Calculated properties

We ran r2SCAN meta-GGA on Fe6CoGa (P4/mmm) and found that its highest magnetic moment on any atom is 2.85 μB, its saturation magnetisation μ_0M_s is 2.18 T, its unsigned degree of spin polarisation at E<sub>F</sub> is 12 % and its min(E<sub>non</sub>-FM) − E<sub>FM</sub> is 193 meV per magnetic atom.
When Sb<sub>2</sub>SnTe<sub>4</sub> (R-3m, rhombohedral) is calculated with r2SCAN+rVV10, the formation energy is -0.18 eV per atom. When it is measured, the formation enthalpy is -140.4 kJ/mol (298 K, EMF).
We ran r2SCAN+rVV10 on tantalum vanadium oxide (TaVO<sub>4</sub>) (I4<sub>1</sub>md, tetragonal) and found that its highest magnetic moment on any atom is 1.50 μB, its saturation magnetisation μ_0M_s is 0.35 T and its min(E<sub>non</sub>-FM) − E<sub>FM</sub> is 10 meV per magnetic atom.
When cerium iron silicide (CeFeSi) (I4<sub>1</sub>md, tetragonal) is calculated with r2SCAN meta-GGA, the magnetic moment is 0.50 μB per atom.
When MoAl2 (P6222) is calculated with r2SCAN meta-GGA, the average volume per atom is 15.2 A^3/atom.
We ran r2SCAN+U on Br<sub>2</sub>Cl<sub>2</sub>GeV (I2<sub>1</sub>2<sub>1</sub>2<sub>1</sub>, orthorhombic) and found that its formation energy is -1.05 eV per atom.
We ran r2SCAN meta-GGA on B<sub>2</sub>CaH<sub>8</sub> (C2, monoclinic) and found that its magnetic moment is 0.00 μB per atom.
We ran r2SCAN meta-GGA on Cu6CdO8 (Fm-3m) and found that its formation energy is -0.75 eV per atom.
When HfZr<sub>2</sub>TiAl<sub>3</sub> intermetallic (P-6m2, hexagonal) is calculated with r2SCAN meta-GGA, the magnetic moment is 0.00 μB per atom.
We ran r2SCAN+U on CoCrO<sub>5</sub>P (Pnma, orthorhombic) and found that its highest magnetic moment on any atom is 2.60 μB, its saturation magnetisation μ_0M_s is 0.00 T and its min(E<sub>non</sub>-FM) − E<sub>FM</sub> is -23 meV per magnetic atom.
We ran r2SCAN+rVV10 on yttrium silver telluride (YAgTe<sub>2</sub>) (R-3m, rhombohedral) and found that its theoretical density is 6.52 g/cc, its signed distance to the hull of all other phases (positive above) is 61 meV/atom and its cohesive energy is 4.15 eV per atom. In the lab, YAgTe2 (trigonal, CuScS2 type, P3m1) shows a density of 6.6 g/cm³ (X-ray).
When beryllium gallium sulfide (BeGa<sub>2</sub>S<sub>4</sub>) (Pc, monoclinic) is calculated with HSE06 hybrid DFT, the calculated lowest direct bandgap is 3.89 eV.
We ran r2SCAN meta-GGA on Ag<sub>2</sub>Ba<sub>2</sub>CoO<sub>2</sub>Se<sub>2</sub> (I4/mmm, tetragonal) and found that its average volume per atom is 20.1 A^3/atom. In experiments on it, the volume is 19.85 Å³/atom (298 K, diffraction).
We ran r2SCAN meta-GGA on cesium iridium boride (CsIr<sub>4</sub>B<sub>4</sub>) (P4<sub>2</sub>/n, tetragonal) and found that its average volume per atom is 13.6 A^3/atom.
We ran r2SCAN meta-GGA on MgBeH4 (Ama2) and found that its formation energy is -0.14 eV per atom.
When lutetium yttrium chloride (LuYCl<sub>6</sub>) (Amm2, orthorhombic) is calculated with r2SCAN0, the calculated lowest direct bandgap is 6.15 eV, the theoretical density is 4.03 g/cc and the signed distance to the hull of all other phases (positive above) is 32 meV/atom.
When cesium rubidium indium fluoride (CsRbIn<sub>2</sub>F<sub>6</sub>) (I-4, tetragonal) is calculated with r2SCAN meta-GGA, the theoretical density is 4.66 g/cc, the signed distance to the hull of all other phases (positive above) is 44 meV/atom and the cohesive energy is 3.86 eV per atom.
We ran r2SCAN+rVV10 on BiHgO2I (P4mm) and found that its average volume per atom is 23.2 A^3/atom.
We ran r2SCAN meta-GGA on TmPt<sub>3</sub>Ag<sub>2</sub> intermetallic (R3m, rhombohedral) and found that its formation energy is -0.62 eV per atom.
When CoF<sub>8</sub>Ge (P2<sub>1</sub>/c, monoclinic) is calculated with derived from the filling of voids (a learned potential's choice of filling), the theoretical specific capacity for lithium insertion is 92 mAh/g.
When As<sub>2</sub>Se<sub>2</sub>Te (R3m, rhombohedral) is calculated with r2SCAN+rVV10, the formation energy is -0.07 eV per atom.
We ran r2SCAN meta-GGA on cesium cobalt fluoride (Cs<sub>2</sub>CoF<sub>6</sub>) (Fm-3m, cubic) and found that its theoretical density is 4.13 g/cc and its cohesive energy is 3.84 eV per atom.
We ran r2SCAN+rVV10 on MgUF6 (R-3) and found that its magnetic moment is 0.25 μB per atom.
We ran r2SCAN meta-GGA on silver fluoride (AgF<sub>3</sub>) (P6<sub>1</sub>22, hexagonal) and found that its energy cost of F<sub>2</sub> loss is 0.87 eV per molecule and its weight fraction released as F<sub>2</sub> in the first step is 3.8 %.